Calculated properties

hybrid DFT (HSE06) gives IrYSi$_{3}$ (I4mm, no. 107) (remark: doubtful: it includes the strain energy of another functional's geometry) an E$_{form}$ of -0.89 eV atom⁻¹.
SCAN+rVV10 gives Ni$_{5}$Fe$_{2}$Mo (I4/mmm, no. 139) (remark: doubtful) a density of electronic states g(E) within roughly 0.2 eV on either side of the Fermi level of 0.718 states/eV per atom, a spin polarisation near the Fermi level of -44.91 % and a largest atomic spin magnetic moment of 2.748 μB.
HSE06+D3 gives C$_{5}$H$_{3}$BrN$_{2}$Se$_{2}$ (P1, no. 1) (P = 4 GPa) a ρ of 3.355 g/cm³, an average nearest-neighbor distance ⟨d$_{NN}$⟩ of 1.346 Å and an average Se-site bond length (first coordination sphere) of 1.860 Å.
DFT (r2SCAN) gives ordered AlP$_{0.8}$Sb$_{0.2}$ (R3m, no. 160) (-0.75% [0001] uniaxial strain) a mean atomic volume of 22.0 Å³/atom.
AM05+U predicts that RbKZnTe (F-43m) has a modulus of rigidity (Hill average) of 8.03 GPa, a polycrystalline Young's modulus (Hill) of 19.98 GPa, an elastic tensor component C$_{11}$ of 20.41 GPa, an elastic tensor component C$_{12}$ of 9.35 GPa and an elastic tensor component C$_{44}$ of 10.31 GPa.
DFT (PBEsol) predicts that Sn$_{4}$SO$_{7}$ (R3, no. 146) (remark: doubtful: the gap is so narrow that the bands may be crossed or inverted) has a computed E$_{g}$ of 0.14 eV.
DFT (r2SCAN) gives BaB2O4 (R3c) a total (electronic + ionic) dielectric constant of 7.6. Measurements on it find a static permittivity of 8.1 (β, single crystal, along c, unclamped (constant stress)).
DFT (r2SCAN) gives bcc lanthanum (P = 2 GPa) a mean atomic volume of 35.6 Å³/atom. When La (Fm-3m) at ambient pressure is measured, the volume is 37.03 Å³/atom (diffraction).
DFT (LDA) gives Ga6P2AsSb3 (P3m1) (+1% biaxial strain in the (0001) plane) a mean atomic volume of 24.5 Å³/atom.
r²SCAN+SOC gives Ta2WMo5 (I4/mmm) a density of electronic states g(E) within roughly 0.2 eV on either side of the Fermi level of 0.471 states/eV per atom.
hybrid DFT (HSE06) predicts that Ba4Sr3MgGe4 (Pm) has a computed E$_{g}$ of 0.48 eV.
r²SCAN+rVV10 gives Ge$_{2}$Bi$_{2}$S$_{5}$ (P$\bar{3}$m1, no. 164) a directionally averaged hole effective mass (harmonic mean) of 0.360 m_0 and a median optical transition energy of 2.882 eV.